Simulation summary

ordered Mg0.5Zn0.5Se [No. 156]
functional: PET-MAD-S 1.6 (machine-learned potential)
cell volume per atom: 24.5 A^3/atom

MnNiCl2I2 [Cm]
functional: rev-vdW-DF2
cell volume per atom: 25.7 A^3/atom

tsumgallite (HGaO2)
functional: MACE-MPA-0 (machine-learned potential)
cell volume per atom: 8.5 A^3/atom
lab value: volume = 8.22 Å³/atom (293 K, diffraction)

ordered Sn0.1Ge0.1Si0.8 [No. 1]
functional: PET-OMAD-S (machine-learned potential)
cell volume per atom: 21.4 A^3/atom

MoSeTe [No. 164]
functional: optB88-vdW
cell volume per atom: 24.5 A^3/atom

ordered Si0.125Ge0.875 [No. 146]
functional: LDA
cell volume per atom: 19.5 A^3/atom

Nb2O5 [P21/m]
functional: MACE-MPA-0+D3(BJ) (machine-learned potential)
cell volume per atom: 13.4 A^3/atom
lab value: Nb2O5 (C2/c): volume = 11.91 Å³/atom (diffraction)

delta-rubidium lead iodide
functional: PET-OMat-S (machine-learned potential)
cell volume per atom: 46.2 A^3/atom

In5AlN6 [P31m]
functional: r²SCAN
cell volume per atom: 14.6 A^3/atom

Hf3SSe2Te3 [Cm]
functional: PBE+D3(BJ)
cell volume per atom: 26.0 A^3/atom

SnGe2N4 [No. 11]
functional: GGA-PBEsol
cell volume per atom: 13.7 A^3/atom

Al4NiCoFe2 [No. 123]
functional: GGA-PBE
cell volume per atom: 11.8 A^3/atom

bismuth oxyselenide [No. 139]
functional: r²SCAN
cell volume per atom: 18.7 A^3/atom
lab value: volume = 18.49 Å³/atom (diffraction)

CaF2 [Pnma]
functional: SevenNet-l3i5 (machine-learned potential)
cell volume per atom: 12.9 A^3/atom
lab value: CaF2 (Fm-3m): volume = 13.59 Å³/atom (298 K, diffraction)

Sr2ZrNbO6 [Fm-3m]
functional: MACE-MPA-0 (machine-learned potential)
cell volume per atom: 14.1 A^3/atom

AlGaInAs3 [No. 156]
functional: GGA-PBE
cell volume per atom: 25.6 A^3/atom

ordered Hf0.5Zr0.25Ti0.25O2 [No. 82]
functional: SCAN
cell volume per atom: 10.8 A^3/atom

InB3N2P2 [No. 11]
functional: r²SCAN+D3(BJ)
cell volume per atom: 13.8 A^3/atom

Nb5TaO9Se3 [No. 157]
functional: PBE+D3(BJ)
cell volume per atom: 14.2 A^3/atom

In2Ni3LiMg2 [No. 115]
functional: GGA-PBE
cell volume per atom: 15.4 A^3/atom

Al2GaP3 [No. 119]
functional: GGA-PBE
cell volume per atom: 21.1 A^3/atom

CdZnSe2 [P3m1]
functional: vdW-DF2
cell volume per atom: 29.5 A^3/atom

SnZrS4 [No. 10]
functional: PBE+D3(BJ)
cell volume per atom: 22.2 A^3/atom

Cd6S3TeSe2 [No. 157]
functional: CHGNet 0.3.0 (machine-learned potential)
cell volume per atom: 28.9 A^3/atom

NbSi3C4 [No. 156]
functional: GFN1-xTB (tight binding)
cell volume per atom: 11.9 A^3/atom

ordered W0.5Mo0.5Se1.5Te0.25S0.25 [No. 156]
functional: optB88-vdW
cell volume per atom: 21.7 A^3/atom

CuZr2 [I4/mmm]
functional: GGA-PBEsol
cell volume per atom: 18.7 A^3/atom
lab value: volume = 19.33 Å³/atom (diffraction)

ordered AgAl0.5Ga0.5AsI [No. 5]
functional: SevenNet-l3i5 (machine-learned potential)
cell volume per atom: 29.5 A^3/atom

zinc blende gallium phosphide [No. 216]
functional: MACE-MPA-0 (machine-learned potential)
cell volume per atom: 20.9 A^3/atom
lab value: volume = 20.24 Å³/atom (diffraction)

zinc blende aluminum phosphide
functional: WC
cell volume per atom: 20.5 A^3/atom

Li4ClF3 [No. 221]
functional: GGA-PBEsol
cell volume per atom: 10.5 A^3/atom

titanium dioxide(B)
functional: GGA-PBE
cell volume per atom: 12.2 A^3/atom
lab value: TiO2 (P42/mnm): volume = 10.40 Å³/atom (diffraction)